Calculated properties

MoRhNi (space group P6$_{3}$/mmc), in the TaRhNi lattice; LDA+SOC; net magnetic moment μ: 0.02 μ_B/atom
Ta$_{2}$Ti$_{3}$CN$_{4}$ (space group P$\bar{6}$m2); LDA; net magnetic moment μ: 0.00 μ_B/atom
Mn4Rh4BiSb3 (space group P-43m); PBEsol+SOC; net magnetic moment μ: 1.09 μ_B/atom
NiC$_{2}$N$_{2}$SeS (space group Cm); PBEsol+SOC; net magnetic moment μ: 0.28 μ_B/atom
FeC$_{2}$N$_{2}$S$_{2}$ (space group C2/m), [100] axis strained by +1.5%, remaining dimensions unchanged; LDA (remark: not the ground state); net magnetic moment μ: 0.57 μ_B/atom
CaMn$_{2}$P$_{2}$ (space group P$\bar{3}$m1); HISS; net magnetic moment μ: 2.00 μ_B/atom
L21 MnCu$_{2}$Sb; HSE; net magnetic moment μ: 1.12 μ_B/atom
V$_{6}$AlGe (space group Pm$\bar{3}$); LDA (remark: doubtful); net magnetic moment μ: 0.00 μ_B/atom
MgMnPt$_{2}$ (space group Pmmm); r²SCAN; net magnetic moment μ: 0.00 μ_B/atom
L10 CoPt; v2-sregTM; net magnetic moment μ: 1.13 μ_B/atom; vs expt.: net moment 1.2 μB/atom
NiZrO$_{3}$ (space group R$\bar{3}$); DSH; net magnetic moment μ: 0.40 μ_B/atom
TiAl3-type VPd$_{3}$, (001) biaxial strain, ε = +1%; AM05+SOC; net magnetic moment μ: 0.11 μ_B/atom
MnSi2 (space group P4/mmm); OFR2; net magnetic moment μ: 0.23 μ_B/atom
FeIr$_{2}$Rh (space group I$\bar{4}$m2), 2 GPa; r²SCAN; net magnetic moment μ: 0.91 μ_B/atom
Cu$_{2}$CdVS$_{2}$Se$_{2}$ (space group Fmm2), in the Cu$_{2}$CdSnS$_{2}$Se$_{2}$ lattice; GGA-PBEsol; net magnetic moment μ: 0.12 μ_B/atom
Co2MnNiB2 (space group Fmm2), +0.75% shear strain between [001] and [100]; AM05; net magnetic moment μ: 0.81 μ_B/atom
Sr$_{2}$OsRuFe$_{2}$Si$_{4}$ (space group C222); GGA-PBEsol (remark: not the ground state); net magnetic moment μ: 0.19 μ_B/atom
Pb$_{2}$VO$_{4}$ (space group I4/mmm); TM; net magnetic moment μ: 0.14 μ_B/atom
TiV3Ru4 (space group Im-3m); GGA-PBEsol; net magnetic moment μ: 0.07 μ_B/atom
Ba$_{3}$Fe$_{2}$PbO$_{9}$ (space group P$\bar{3}$m1); MN12-SX (remark: not the ground state); net magnetic moment μ: 0.53 μ_B/atom
LaIrCo$_{2}$ (space group R$\bar{3}$m), in the LaFeCo$_{2}$ lattice; r²SCAN; net magnetic moment μ: 0.78 μ_B/atom
Sc3CoPt2 (space group P4/mmm); TASK; net magnetic moment μ: 0.14 μ_B/atom
Hf2VS3Te3 (space group P3m1), on the lattice of Hf2NbS3Te3; r²SCAN+rVV10; net magnetic moment μ: 0.14 μ_B/atom
Sr2Mn2OTe2F2 (space group I4/mmm), -1.5% uniaxial strain along [110], other dimensions held; LDA+U; net magnetic moment μ: 0.00 μ_B/atom
CoNi$_{2}$Ga (space group P4/mmm); WC; net magnetic moment μ: 0.48 μ_B/atom
CoAuAgIn2 (space group P3m1); GGA-PBEsol; net magnetic moment μ: 0.21 μ_B/atom
CoPt2Cu (space group P4/mmm); SCAN; net magnetic moment μ: 0.67 μ_B/atom
FrOsF$_{6}$ (space group R$\bar{3}$m), (10$\bar{1}$0) biaxial strain, ε = -2%; r²SCAN+D3(BJ)-ATM; net magnetic moment μ: 0.38 μ_B/atom
Pb$_{2}$Fe$_{2}$OS$_{2}$F$_{2}$ (space group I4/mmm); LDA; net magnetic moment μ: 0.80 μ_B/atom
Co2FeAl (space group Fm-3m), -3.6% uniaxial strain along [001], other dimensions held; LDA; net magnetic moment μ: 1.16 μ_B/atom; vs expt.: unstrained Co2FeAl (Fm-3m): saturation moment per atom 1.38 μB
NbMnRuIr (space group F-43m), +0.5% biaxial strain in the (111) plane; LDA; net magnetic moment μ: 1.18 μ_B/atom
NbVCl$_{6}$ (space group I4/mmm); GGA-PBEsol (remark: not the ground state); net magnetic moment μ: 0.00 μ_B/atom